geikielite (magnesium metatitanate) (space group R-3), (0001) facet, 18.7 Å thick layer | vdW-DF-cx | ionization potential: 4.43 eV
(1 0 0)-oriented tetragonal tungsten(VI) oxide surface (space group P4/ncc), 5.2 Å thick layer | hybrid DFT (HSE06) | ionization potential: 9.49 eV
Si3GeSn2 (space group I-4m2), (100) surface, 8.3 Å film, hydrogen-capped | DFT (PBEsol) | ionization potential: 4.47 eV
(11-20)-oriented CuPt-ordered In0.5Ga0.5Sb surface, 4.5 Å thick layer | hybrid DFT (HSE06) | ionization potential: 5.24 eV
Ga3P2As (space group Imm2), (010) surface, 5.9 Å film | HSE06@PBE | ionization potential: 5.52 eV
w-BN (space group P63mc), (11-20) surface, 7.7 Å film | DFT (PBE) | ionization potential: 6.63 eV
orthorhombic ordered SnS1.5Se0.5 (space group Pmc2_1), 2D sheet, layer number N = 1 | PBE+D3(BJ) (remark: doubtful) | ionization potential: 6.21 eV
(11-20)-oriented trigonal calcium zirconium oxide surface (space group P3m1), 3.5 Å thick layer | DFT (PBEsol) | ionization potential: 5.52 eV
(1 0 0)-oriented tetragonal La2Si3N4O3 surface (space group P-42_1m), 3.9 Å thick layer | vdW-DF-cx | ionization potential: 4.43 eV
Cd2V2O7 (space group C2/m), (110) surface, 11.1 Å film | PBE0 | ionization potential: 8.65 eV
(11-20)-oriented trigonal ordered Mg0.5Zn0.5Se surface (space group P3m1), 10.4 Å thick layer | DFT (PBE) | ionization potential: 5.90 eV
rhombohedral PbZnSe2 (space group R3m), 2D sheet, N = 4 layers | HSE03 (remark: doubtful) | ionization potential: 5.87 eV
(11-20)-oriented trigonal ordered In0.5Al0.5As surface (space group P3m1), 4.1 Å thick layer | DFT (PBEsol) | ionization potential: 5.55 eV
HfSSe (space group P21/m), sheet, 1 layer | rSCAN | ionization potential: 6.22 eV
(0 1 0)-oriented orthorhombic ordered Sn0.5Si0.5O2 surface (space group Cmmm), 6.4 Å thick layer | HSE06@PBE | ionization potential: 8.84 eV
trigonal GeSSe (space group P3m1), 2D sheet, layer number N = 1 | PBE+D3(BJ) (remark: doubtful) | ionization potential: 5.57 eV
zinc-blende GaSb (space group F-43m), (110) surface, 13.2 Å film | DFT (PBE) | ionization potential: 4.50 eV [measured: ionisation energy 4.76 eV (single crystal, (110) face, photoelectric threshold)]
(1 1 0)-oriented α-copper indium diselenide surface, 8.3 Å thick layer | HSEsol | ionization potential: 5.78 eV [measured: CuInSe2 (I-42d): ionisation energy 5.65 eV (single crystal, (011) face, photoelectron spectroscopy)]
ordered ZrSTe0.5Se0.5, 2D sheet | DFT (PBE) | ionization potential: 5.01 eV
(11-20)-oriented trigonal MgCd2Te3 surface (space group P3m1), 7.0 Å thick layer | DFT (LDA) | ionization potential: 5.62 eV
(1 1 0)-oriented orthorhombic tantala surface (space group Cmmm), 11.1 Å thick layer | DFT (PBE) | ionization potential: 6.50 eV
(11-20)-oriented trigonal YNaOS surface (space group P3m1), 6.4 Å thick layer | DFT (PBEsol) | ionization potential: 4.70 eV
(1 1 0)-oriented B3 aluminium phosphide surface, 11.7 Å thick layer | DFT (PBE) | ionization potential: 5.73 eV
BaPbSn2F8, neutral F vacancy (site 4 of 4) in a sheet, 24-atom cell | DFT (PBE) (remark: doubtful) | ionization potential: 3.35 eV